First-principles data

[PET-OMat-S (machine-learned potential)] TaRu₃Si₂ [P4/mmm]: K_0 = 241 GPa
[B3PW91] 1T-HfS₂: theoretical VBM–CBM gap = 2.36 eV; vs lab value: band gap 1.96 eV (n-type)
[r2SCAN] Na2Al2S3Se [C2] (remark: without LO-TO splitting): highest-frequency Γ mode without LO–TO splitting = 448 cm^-1
[HISS] Ga₂AlSbAs₂ [C222]: cell volume per atom = 19.9 A^3/atom
[MS1] K₂HgSiS₄ [I-42m]: formation energy = -0.81 eV atom⁻¹
[HSE06] BP [P63/mmc] (remark: doubtful: it includes the strain energy of another functional's geometry): formation energy = 0.87 eV atom⁻¹; vs lab value: BP (phase not stated): formation enthalpy -27.6 kcal/mol, or -0.598 eV/atom (298 K, crystalline, fluorine bomb calorimetry)
[HSE06] YIr [P6₃/mmc] (remark: doubtful: it relaxed to a cell whose proportions differ from the given one's by over 8%): theoretical VBM–CBM gap = 0.00 eV
[HSE06+D3(BJ)] β-ZrNBr: theoretical VBM–CBM gap = 2.33 eV
[HSE06] ordered Cd₀.₂Zn₀.₈S₀.₄Te₀.₆ [R3m], biaxial ε_∥ = +1.6%, (10-10) plane: theoretical VBM–CBM gap = 1.17 eV
[HSE06] ZnBr₃ [C2], same cell size and shape as CdBr₃ (remark: doubtful: it relaxed to a cell whose proportions differ from the given one's by over 8%): theoretical VBM–CBM gap = 3.61 eV
[MS-B86bl] ScRhPd2 [P4/mmm]: D(E) averaged from about 0.2 eV below to about 0.2 eV above E_F = 0.987 states/eV per atom, Fermi velocity averaged over the Fermi surface = 3.498 10⁵ m/s
[LDA] KZn₂BO₃Cl₂ [R32]: formation energy = -2.06 eV atom⁻¹
[SevenNet-0 (machine-learned potential)] CsBaSrO6I [R3]: elastic modulus C44 = 16.46 GPa, highest phonon frequency at q = 0 for the cell used in the calculation = 651.7 cm^-1, E_mix (ref. CsSr₂O₆I and CsBa₂O₆I, both R3) = 4.183 meV per atom, Poisson's ratio (Voigt–Reuss–Hill average) = 0.323, polycrystalline longitudinal sound velocity = 3.960 km s⁻¹, transverse elastic wave velocity in the polycrystal = 2.026 km s⁻¹
[PBEsol+DMFT] ZrTaFeAl₃ [R3m]: largest screened d-shell local moment in the paramagnetic phase = 1.334 μB, maximum equal-time d-shell moment = 2.090 μB, quasiparticle mass enhancement = 2.192
[PET-OMat-S (machine-learned potential)] RuPdSi2 [Pmc21]: lowest zone-centre optic mode frequency (negative when imaginary) = 106.7 cm^-1
[r2SCAN] ordered Hf₀.₅Zr₀.₅Cr₂ [F-43m]: formation energy = 0.13 eV atom⁻¹
[PBEsol] L10 CoPt: D(E) averaged from about 0.2 eV below to about 0.2 eV above E_F = 1.106 states/eV per atom, Fermi velocity averaged over the Fermi surface = 3.967 10⁵ m/s, spin polarization near E_F = -61.56 %, largest local magnetic moment (spin contribution) = 1.824 μB; vs lab value: ordered moment 1.7 μB (for Co, on a powder)
[r2SCAN] ordered Al₀.₅In₀.₅GaNAs [Pm], under biaxial strain of +4.5% in the (001) plane, other dimensions fixed: average nearest-neighbour interatomic distance = 2.170 Å, shortest center-to-vertex distance in the Ga coordination polyhedron = 1.989 Å, maximum first-shell bond length around gallium = 2.087 Å
[LDA] B3 MgO: cell volume per atom = 11.6 A^3/atom; vs lab value: MgO (Fm-3m): volume 9.33 Å³/atom (298 K, diffraction)
[r2SCAN] AgPbTeF [P4/nmm], at 3 GPa (remark: without LO-TO splitting): highest-frequency Γ mode without LO–TO splitting = 245 cm^-1
[r2SCANh] Ag₂HgSnS₂Se₂ [C2]: theoretical VBM–CBM gap = 0.63 eV
[r2SCAN] Sc₄Pb₃Ge [Cm]: D(E) averaged from about 0.4 eV below to about 0.4 eV above E_F = 0.567 states/eV per atom, highest phonon frequency at q = 0 for the cell used in the calculation = 227.5 cm^-1, E_mix (ref. ScPb and ScGe, both Cmcm) = 57.80 meV per atom
[PBEsol] Mg3InGaO6 [R3m]: VRH shear modulus G = 53.30 GPa, Hill Young's modulus E_H = 142.1 GPa, elastic modulus C11 = 217.5 GPa, elastic modulus C12 = 118.3 GPa, elastic modulus C13 = 95.89 GPa
[vdW-DF3-opt1] HfSnTe₄ [P3m1]: D(E) averaged from about 0.2 eV below to about 0.2 eV above E_F = 0.386 states/eV per atom